crystal, space group, case, method, result, experiment
CrTi2HfC2N2, Cm, 4 + 4 superlattice, PBEsol, DOS near E_F (about ±0.4 eV) 0.351 states/eV per atom; spin polarization ratio near the Fermi energy 0.32 %; maximum atom-resolved spin moment 1.857 μ_B, -
Ni2PtCuCo2Si6, Pm, (1+1) SL, MS2, DOS near E_F (about ±0.4 eV) 0.452 states/eV per atom, -
CsNiCl3-type CdCsBr3, -, -, SOGGA, theoretical E_gap 2.87 eV, optical gap 4.1 eV (experimental value quoted from earlier work)
NbZrC, P3m1, (1+1) SL, SCAN+rVV10, average volume per atom 15.3 Å^3/atom, -
CuSrGe2, Cmcm, -, r2SCAN, mass per unit volume 5.947 g/cm3; average nearest-neighbour interatomic distance 2.658 Å; a-axis lattice constant 4.461 Å; lattice parameter b 17.87 Å; unit cell dimension c 4.154 Å; mean Sr–neighbor distance (15 nearest neighbors) 3.360 Å, -
PbInLu6C2, P4/mmm, (1+1) SL, PBEsol, DOS near E_F (about ±0.4 eV) 0.281 states/eV per atom, -
PdB, Pnma, -, HSE06, DOS near E_F (about ±0.4 eV) 0.302 states/eV per atom, -
Ni2Pd2Si, Cmmm, 3 + 3 superlattice, r2SCAN, power reflection coefficient at 589 nm 57.35 %; refractive index at 589 nm 2.522; extinction coefficient at 589 nm 3.354; refractive index at 193 nm 1.236; extinction coefficient at 193 nm 1.756, -